Simulation summary

Crystal	Symmetry	System	Method	Remark	Result	measured
PdNiSi2	Pmn21, no. 31	-	DFT-PBE	-	average DOS within approximately ±0.2 eV of the Fermi level 0.308 states/eV per atom; G_H 64.69 GPa; Young's modulus (Voigt–Reuss–Hill average) 170.6 GPa	-
Rh3Al (0001)	P63/mmc, no. 194	film thickness 4.3 Å	DFT (LDA)	doubtful	average DOS within approximately ±0.2 eV of the Fermi level 1.713 states/eV per atom	-
omega-phase Ti	-	-	DFT-PBEsol	-	average DOS within approximately ±0.2 eV of the Fermi level 1.005 states/eV per atom; mean magnitude of the group velocity on the Fermi surface 2.206 10⁵ m/s	-
CaZn2Sb2	P-3m1	-	DFT-PBEsol	-	average DOS within approximately ±0.2 eV of the Fermi level 0.031 states/eV per atom	-
Co (111)	Fm-3m, no. 225	film thickness 14.0 Å	WC	-	average DOS within approximately ±0.2 eV of the Fermi level 1.084 states/eV per atom; spin polarization near E_F -70.93 %; largest on-site spin moment 1.762 Bohr magnetons	-
TaSiC2	P63mc	-	DFT-PBEsol	-	average DOS within approximately ±0.2 eV of the Fermi level 0.356 states/eV per atom	-
MnNi2Si	-	(110) film, about 8 Å thick, with V for the outermost Mn	DFT-PBE	-	average DOS within approximately ±0.2 eV of the Fermi level 0.997 states/eV per atom; spin polarization near E_F 28.91 %; largest on-site spin moment 3.324 Bohr magnetons	-
Ti7C2N5 (100)	C2/m, no. 12	film thickness 9.4 Å	DFT-PBEsol	-	average DOS within approximately ±0.2 eV of the Fermi level 0.334 states/eV per atom	-
TaNb2P3 (11-20)	P-6m2, no. 187	film thickness 6.7 Å	DFT-PBE	-	average DOS within approximately ±0.2 eV of the Fermi level 0.644 states/eV per atom	-
PtCoOSe (11-20)	R3m, no. 160	film thickness 6.1 Å	DFT-PBE	-	average DOS within approximately ±0.2 eV of the Fermi level 0.529 states/eV per atom	-
Fe2CoNi	Pmmm, no. 47	-	DFT-PBEsol	-	average DOS within approximately ±0.2 eV of the Fermi level 1.104 states/eV per atom; mean magnitude of the group velocity on the Fermi surface 2.793 10⁵ m/s; spin polarization near E_F -36.24 %; G_H 76.08 GPa; Young's modulus (Voigt–Reuss–Hill average) 201.1 GPa; largest on-site spin moment 2.467 Bohr magnetons	-
CoSi2	-	(111) thin film, around 9 angstroms thick, outermost silicon swapped out for iron	optB88-vdW	-	average DOS within approximately ±0.2 eV of the Fermi level 0.375 states/eV per atom; spin polarization near E_F -7.69 %; largest on-site spin moment 2.812 Bohr magnetons	-
Heusler TiAlRu2 (110)	-	film thickness 4.3 Å	DFT-r2SCAN	-	average DOS within approximately ±0.2 eV of the Fermi level 1.002 states/eV per atom	-
Zr2TiN3 (001)	I4/mmm, no. 139	film thickness 6.8 Å	DFT-PBE	-	average DOS within approximately ±0.2 eV of the Fermi level 0.429 states/eV per atom	-
HfZrNbTe6	Cm, no. 8	2D sheet, layer count 1	PBE+D3(BJ)	-	average DOS within approximately ±0.2 eV of the Fermi level 0.527 states/eV per atom	-
MoP	P-6m2	(11-20) surface, 6.5 Å film	optB88-vdW	-	average DOS within approximately ±0.2 eV of the Fermi level 0.785 states/eV per atom	-
LaAl3	-	(0001) film, about 9 Å thick	DFT-PBE	doubtful	average DOS within approximately ±0.2 eV of the Fermi level 0.559 states/eV per atom	-
RuNiGe2	P4/mmm	(110) surface, 6.5 Å film	DFT-PBE	-	average DOS within approximately ±0.2 eV of the Fermi level 0.664 states/eV per atom	-
Zr2PdZn (110)	P4/mmm, no. 123	film thickness 7.1 Å	DFT-PBE	-	average DOS within approximately ±0.2 eV of the Fermi level 1.262 states/eV per atom	-
TaN	P-62m	-	DFT (LDA)	-	average DOS within approximately ±0.2 eV of the Fermi level 0.096 states/eV per atom	-
ordered Cs0.25Rb0.75 (110)	Fm-3m, no. 225	film thickness 16.0 Å	DFT-PBEsol	-	average DOS within approximately ±0.2 eV of the Fermi level 0.966 states/eV per atom	-
LaNiSi2	Cmcm, no. 63	-	DFT (LDA)	-	average DOS within approximately ±0.2 eV of the Fermi level 0.443 states/eV per atom	-
MgNi2Sn (110)	Fm-3m, no. 225	film thickness 4.4 Å	revPBE	-	average DOS within approximately ±0.2 eV of the Fermi level 0.609 states/eV per atom	-
L10 NiPt	-	-	DFT (LDA)	-	average DOS within approximately ±0.2 eV of the Fermi level 1.726 states/eV per atom; spin polarization near E_F -44.80 %; largest on-site spin moment 0.639 Bohr magnetons	Ni0.5Pt0.5 (alloy, Fm-3m): ordered moment = 0.28 μB (for Ni, magnetic diffuse neutron scattering)